Simulation summary

Within r2SCAN+D3(BJ), Sb$_{2}$Te$_{3}$ in R-3m ((10-10) biaxial strain, ε = +0.75%) is found to have an electronic DOS in a window of about ±0.2 eV centered on the Fermi energy of 0.258 states/eV per atom, an E(ε) − E(0) of 0.369 meV per atom and a direction-averaged in-plane stress σ$_{ip}$ (positive for tension) of 0.345 GPa.
Within HSE06, Mg$_{2}$O$_{8}$Sb$_{2}$Sr in R-3 ((0001) biaxial strain, ε = +1.5%) is found to have an electron band mass of 0.39 m₀.
FeNiZr$_{4}$ in I422 was studied in PBEsol, where its formation enthalpy equals -0.25 eV per atom.
Within mBJ, LaAlTiO5 in C2/c (+3% biaxial strain in the (001) plane, other dimensions held) is found to have a calculated smallest valence-to-conduction band gap at the same k-point of 3.942 eV.
InSbSeTe$_{2}$ in R3m was studied in r2SCAN+D3(BJ), where its cell volume per atom equals 30.1 Å³/atom.
CS2 in Cmce was studied in HSE06+D3, where its cell volume per atom equals 29.5 Å³/atom.
Within LDA, Al$_{15}$Ge$_{5}$La$_{3}$O$_{37}$ in Cc (remark: doubtful: it includes the strain energy of another functional's geometry) is found to have a formation enthalpy of -3.06 eV per atom.
Within rev-vdW-DF2, hexagonal VReSe2Te2 in #187 is found to have a net magnetization of 0.14 μ_B/atom.
CdCl$_{6}$CsIn in P312 was studied in MS1, where its calculated smallest valence-to-conduction band gap at the same k-point equals 4.267 eV.
Bi2O2Te in I4/mmm (+1% uniaxial strain along [110]) was studied in PBEsol, where its cell volume per atom equals 20.0 Å³/atom.
Cd3HgZn3S7 in R3m was studied in r2SCAN, where its calculated smallest valence-to-conduction band gap at the same k-point equals 1.072 eV.
Within r2SCAN, CuNi$_{4}$Sb$_{3}$Sr$_{2}$ in P-4m2 is found to have an electronic DOS in a window of about ±0.2 eV centered on the Fermi energy of 0.546 states/eV per atom.
AlCoMnTa in F-43m was studied in PBEsol (remark: without LO-TO splitting), where its top zone-centre optical mode equals 338 1/cm.
Within HSE06, Ga3AlBAs5 in R3m (remark: doubtful: it includes the strain energy of another functional's geometry) is found to have a formation enthalpy of -0.30 eV per atom.
AuCl$_{4}$K in P2$_{1}$/c was studied in optB88-vdW, where its electron band mass equals 0.79 m₀.
Within MACE-MPA-0 (machine-learned potential), Ga$_{2}$Ni$_{3}$Zn$_{3}$ in Pmmm is found to have a cell volume per atom of 12.8 Å³/atom.
P$_{2}$PbPd$_{7}$ in I4/mmm was studied in AM05, where its calculated band gap E$_{g}$ equals 0.00 eV.
Experimentally, B4Fe2Mo (Immm) has a = 2.984, b = 3.128, c = 12.7 Å (diffraction, on the paper's own axes). B$_{4}$Fe$_{2}$Mo in Immm ((001) biaxial strain, ε = +2%) was studied in r2SCAN (remark: doubtful), where its unit-cell parameter c equals 12.55 Å and its strain perpendicular to the (001) plane equals -0.872 %.
MoNbS$_{4}$ in P2/m was studied in rev-vdW-DF2, where its formation enthalpy equals -0.97 eV per atom.
BiIn$_{2}$Ni$_{3}$ in P6/mmm (ordering with P6/mmm symmetry, 33% of pairs unlike) was studied in r2SCAN, where its cell volume per atom equals 18.0 Å³/atom.
Within MACE-MPA-0 (machine-learned potential), HSY in P-6m2 is found to have a formation enthalpy of -1.56 eV per atom.
Experimentally, unstrained LiNbO3 (R3c) has a band gap of 4.0 eV (approximate). ferroelectric LiNbO$_{3}$ in R3c (+4.5% [0001]/[11-20] shear strain) was studied in LDA, where its calculated band gap E$_{g}$ equals 3.48 eV.
AlCoPtTi in Pmma was studied in SevenNet-0 (machine-learned potential) (remark: without LO-TO splitting), where its top zone-centre optical mode equals 314 1/cm.
Nb$_{2}$Ru$_{3}$Ti$_{3}$ in Cmmm was studied in PBEsol, where its calculated band gap E$_{g}$ equals 0.00 eV.
RbHgCO3F in P-6m2 was studied in SevenNet-0 (machine-learned potential), where its cell volume per atom equals 15.9 Å³/atom.
Within r2SCAN, Nb2V3Mo in R-3m (-3% biaxial strain in the (0001) plane) is found to have a strain perpendicular to the (0001) plane of 3.273 %.
AsB$_{5}$InSb$_{5}$ in P3m1 was studied in OFR2, where its cell volume per atom equals 19.6 Å³/atom.
Within PBEsol, MgOZn$_{3}$ in Pm-3m is found to have an electronic DOS in a window of about ±0.2 eV centered on the Fermi energy of 0.342 states/eV per atom, a C$_{11}$ of 74.56 GPa, a C$_{12}$ of 81.61 GPa and a C$_{44}$ of 22.38 GPa.
AgAu$_{4}$Hf in C2/m was studied in GAM, where its formation enthalpy equals -0.11 eV per atom.
HfTi4S10 in P-3m1 (+1.5% biaxial strain in the (0001) plane) was studied in rev-vdW-DF2, where its cell volume per atom equals 20.0 Å³/atom.
ordered Sc$_{0.375}$Ga$_{0.125}$Al$_{0.5}$N in Cm was studied in r2SCAN, where its formation enthalpy equals -1.56 eV per atom.
CoF$_{2}$Hg in R-3m (tetrahedral magnetic structure) was studied in PBEsol, where its electronic DOS in a window of about ±0.4 eV centered on the Fermi energy equals 0.764 states/eV per atom, its largest single-site spin moment (m$_{max}$) equals 2.474 μB and its relative energy vs. the run started with all spins parallel equals 103.2 meV per Co atom.